First-principles data

| compound | symmetry | case | theory | remark | result | observed |
|---|---|---|---|---|---|---|
| La2Zn3Al5 | P4mm | - | PBEsol | - | bulk modulus K 81 GPa | - |
| Ti₂WB₂C₂ | R3̄m | - | linear response in r2SCAN | - | λ 0.54 | - |
| MgZnSc₆Ti₈N₁₆ | Pmm2 | - | r2SCAN | - | E_p,mid/E_p,max of the three principal plasma energies 0.96; solar absorptance of a flat surface 57 %; daylight transmittance at a film thickness of 10 nm 63 %; −ε_1/ε_2 at 633 nm 0.00; power reflection coefficient at 633 nm 19 %; variation of reflectance R with polarisation at 633 nm 3 points | - |
| Y₃RhO | Cmcm | - | r2SCAN | the magnetic order is undecided | maximum atomic magnetic moment μ_max 0.03 μ_B; saturation magnetization 0.03 T; magnitude of the spin polarization at the Fermi level 12 % | - |
| TmYO2(O2) | Cm | - | r2SCAN | - | density ρ 7.12 g/cm3; energy relative to competing phases 9 meV per atom | - |
| MoRe₃Os₄ | P6̄m2 | - | r2SCAN | - | bulk modulus K 390 GPa | - |
| Ta3Nb3Ga2 | R32 | - | r2SCAN | - | total magnetic moment per atom 0.00 Bohr magnetons per atom | - |
| Ti2Ta2O9 | Pmmn | - | r2SCAN | - | volume per atom 14.2 Å^3/atom | - |
| Ba₂SiSb₄ | I4̄2d | - | r2SCAN | - | total magnetic moment per atom 0.00 Bohr magnetons per atom | - |
| rhombohedral LaAlO₃ | R3̄c | temperature: 300 | r2SCAN | - | c-axis lattice thermal conductivity at 300 K from the Boltzmann transport equation with r2SCAN 10.97 W/m-K | thermal conductivity = 0.32 W/(cm K) (single crystal, substrate at superconducting YBCO bolometer operating temperature) |
| ZrSnF6 | R-3 | - | r2SCAN+rVV10 | - | total magnetic moment per atom 0.00 Bohr magnetons per atom | - |
| r-BN | R3m | - | r2SCAN | - | r2SCAN electronic dielectric constant 3.72 | BN (F-43m): electronic permittivity = 4.5 |
| (110) TiTaB₂ surface | Pmmm | - | r2SCAN | - | γ_surf 3.17 J m-2 | - |
| ZrBeB | P6₃/mmc | - | r2SCAN | - | bulk modulus K 177 GPa | - |
| CsIr₂As₂ | I4/mmm | spin-orbit: if heavy | the bands' velocities (r2SCAN, with PBEsol's spin-orbit correction) | - | plasma frequency (r2SCAN, with any SOC correction) 3.23 eV | - |
| Dy3GaO6 | Cmc21 | (221) surface | r2SCAN | may be polar | γ_surf 1.30 J m-2 | - |
| ZnAl2Zr7N11 | Cm | wavelength: 555, thickness: 200 | r2SCAN, from the optical spectrum | - | plasma frequency ω_p of the free electrons 2.85 eV | - |
| Zn4In5RhV2O18 | C2/m | - | HSE06 | - | formation energy per atom -1.72 eV per atom | - |
| Ba₄Nb₃O₁₀ | I4/mmm | - | r2SCAN | - | volume per atom 14.8 Å^3/atom | - |
| AlHf₄Se₄S₄ | F4̄3m | - | r2SCAN+rVV10 | - | variation of reflectance R with polarisation at 555 nm 0 points | - |
| rhombohedral HgTiO₃ | R3c | - | r2SCAN+rVV10 | - | formation energy per atom -2.16 eV per atom | - |
| Cu₃Ge₁₈O₃₂ | Pm | - | r2SCAN | - | total magnetic moment per atom 0.00 Bohr magnetons per atom | - |
| Pb₂DyTaO₆ | P2₁/c | - | HSE06 | 4f levels left out | theoretical E_gap 3.94 eV | - |
| K₂MgGa₃F₁₂ | Pn3̄m | - | r2SCAN | - | formation energy per atom -2.96 eV per atom | - |
| Ge₁₃Te₁₀S₃ | R3 | temperature: 300, bands: hse06, carriers: holes, doping: 19 | strained cells' levels (r2SCAN, without spin-orbit coupling) | - | hole deformation potential 3.5 eV | - |
| TlScSe₂ | P6₃/mmc | temperature: 300, bands: hse06, carriers: electrons, doping: 19 | strained cells' levels (r2SCAN, without spin-orbit coupling) | - | CBM deformation potential E_def 1.8 eV | - |
| Ac₂Rh₃PdGe₄ | P4̄m2 | - | r2SCAN | - | volume per atom 20.0 Å^3/atom | - |
| (112̄0) Mg₃W₂Mo₃N₁₀ surface | R3m | - | r2SCAN | - | γ_surf 3.40 J m-2 | - |
| (130) ScPtZn surface | Cmcm | - | r2SCAN | - | γ_surf 1.33 J m-2 | - |
| MgGa₃GeN₅ | C222₁ | - | r2SCAN | - | bulk modulus K 184 GPa | - |
| Ag₂Ni₃Mn₃FePd(AsO₄)₂(PO₄)₄ | C2 | - | r2SCAN | - | volume per atom 11.5 Å^3/atom | - |
| Ag2Te17 | C2 | temperature: 600, bands: hse06, carriers: electrons, doping: 19 | perturbation theory (r2SCAN) | - | AMSET input high-frequency relative permittivity 27.7 | - |